C12H16Cl2N2Si (P-1): theory against experiment

Volume. Calculations give 9.75 Å³/atom with r²SCAN+rVV10. In the lab it is 10.39 Å³/atom (173 K, diffraction).